{"formula": "MoSeTe", "sg": "R3m, rhombohedral", "case": "biaxially strained by -2.4% in the (0001) plane", "xc": "PBE+D3(BJ)", "volume per atom [Å^3/atom]": 21}
{"formula": "Cs2SnICl5", "sg": "I4mm", "case": "-1.5% biaxial strain in the (100) plane", "xc": "GGA-PBE", "volume per atom [Å^3/atom]": 37}
{"formula": "CsTiBr3", "sg": "P63/mmc", "case": "+2% uniaxial strain along [1-100]", "xc": "MACE-MPA-0 (machine-learned potential)", "volume per atom [Å^3/atom]": 35, "experimental value": "unstrained CsTiBr3 (P63/mmc): volume = 32.27 Å³/atom (diffraction)"}
{"formula": "hcp Cu", "sg": "P6₃/mmc, hexagonal", "case": "biaxially strained by +1.6% in the (0001) plane", "xc": "MEAM (force field)", "volume per atom [Å^3/atom]": 12, "experimental value": "unstrained Cu (Fm-3m): volume = 11.60 Å³/atom (diffraction)"}
{"formula": "ordered CoGe₀.₂₅Si₀.₇₅", "sg": "R3, rhombohedral", "case": "16 GPa", "xc": "LDA", "volume per atom [Å^3/atom]": 10}
{"formula": "ordered Ta₀.₅Nb₀.₅C", "sg": "P6̄, hexagonal", "xc": "WC", "volume per atom [Å^3/atom]": 12}
{"formula": "PbS₂", "sg": "I4/mcm, tetragonal", "case": "biaxially strained by +1% in the (100) plane", "xc": "r²SCAN", "volume per atom [Å^3/atom]": 24}
{"formula": "GeTiO₄", "sg": "F4̄3m, cubic", "case": "biaxially strained by -1.5% in the (001) plane", "xc": "r²SCAN", "volume per atom [Å^3/atom]": 23}
{"formula": "Ta4Co7Cu", "sg": "C2/m", "case": "+1% biaxial strain in the (100) plane", "xc": "MACE-MPA-0 (machine-learned potential)", "volume per atom [Å^3/atom]": 13}
{"formula": "Zr₂LaCsO₆", "sg": "Amm2, orthorhombic", "case": "-2% axial strain in the [010] direction", "xc": "GGA-PBE", "volume per atom [Å^3/atom]": 15}
{"formula": "HfSnO₄", "sg": "P4̄2₁m, tetragonal", "case": "+1.5% axial strain in the [110] direction", "xc": "GGA-PBEsol", "volume per atom [Å^3/atom]": 12}
{"formula": "Ga2AlAs3", "sg": "P3m1", "case": "+2.4% biaxial strain in the (0001) plane", "xc": "GGA-PBEsol", "volume per atom [Å^3/atom]": 24}